## CoNiSi₄ (R3̄m, #166)
DFT (PBE) results
average DOS within approximately ±0.4 eV of the Fermi level: 0.188 states/eV per atom

## Mg₅ZnO₆ (C2/m, #12), copper dopant on a magnesium site (site 2 of 3), 20% Cu-doped
HSE06 hybrid DFT results
remark: doubtful
calculated largest Eg near the Fermi energy: 2.572 eV

## CuPt (P4/mmm, #123)
WC results
directionally averaged bare plasma frequency: 6.580 eV
free-carrier plasma energy in the ab plane: 6.860 eV
Drude plasma frequency for light polarized along c: 5.981 eV
bulk resistivity × MFP, directional mean: 6.930 10⁻¹⁶ Ω m²
basal-plane ρλ: 6.104 10⁻¹⁶ Ω m²
ρ0 × λ (∥ c): 9.505 10⁻¹⁶ Ω m²

## CsCl-type KCl, (110)-oriented surface, film thickness 7.9 Å
r2SCAN meta-GGA results
CBM depth below vacuum: 0.8 eV
measured: KCl (Fm-3m): electron affinity = 0.413 eV

## c-BAs, (110)-oriented surface, film thickness 10.1 Å
DFT (PBE) results
remark: doubtful: it includes the strain energy of another functional's geometry
surface energy: 1.5 J m⁻²

## BaTeO₃ (P2₁/m, #11), (001)-oriented surface, film thickness 6.8 Å
r2SCAN meta-GGA results
surface energy: 0.2 J m⁻²

## monoclinic GaTe (C2/m), sheet, 2 layers
HSE06@PBE results
calculated electronic band gap: 1.8 eV
measured: GaTe (C2/m): band gap = 1.67 eV (nanostructure, 4 layers, room-temperature photoluminescence peak)

## Sr₂AsH (P4/mmm, #123), neutral strontium-site vacancy, 32-atom supercell
DFT (PBEsol) results
average DOS within approximately ±0.4 eV of the Fermi level: 0.192 states/eV per atom

## Sn₂GeSi (P3m1, #156), neutral tin-site vacancy (next to 1 Ge and 3 Si), 32-atom supercell
DFT (PBE) results
average DOS within approximately ±0.4 eV of the Fermi level: 0.263 states/eV per atom

## BaPd₂As₂ (P2/m, #10), neutral barium-site vacancy, 30-atom supercell
DFT (PBE) results
average DOS within approximately ±0.4 eV of the Fermi level: 0.515 states/eV per atom

## SnPbO2 (P4/nmm), sheet, 2 layers
rev-vdW-DF2 results
ionization potential: 5.5 eV

## WMoSe₃Te (P3m1, #156), phosphorus dopant on a selenium site (site 2 of 6), 1/18 substitution
DFT-LDA results
calculated largest Eg near the Fermi energy: 0.270 eV
calculated highest occupied to lowest unoccupied eigenvalue gap: 0.000 eV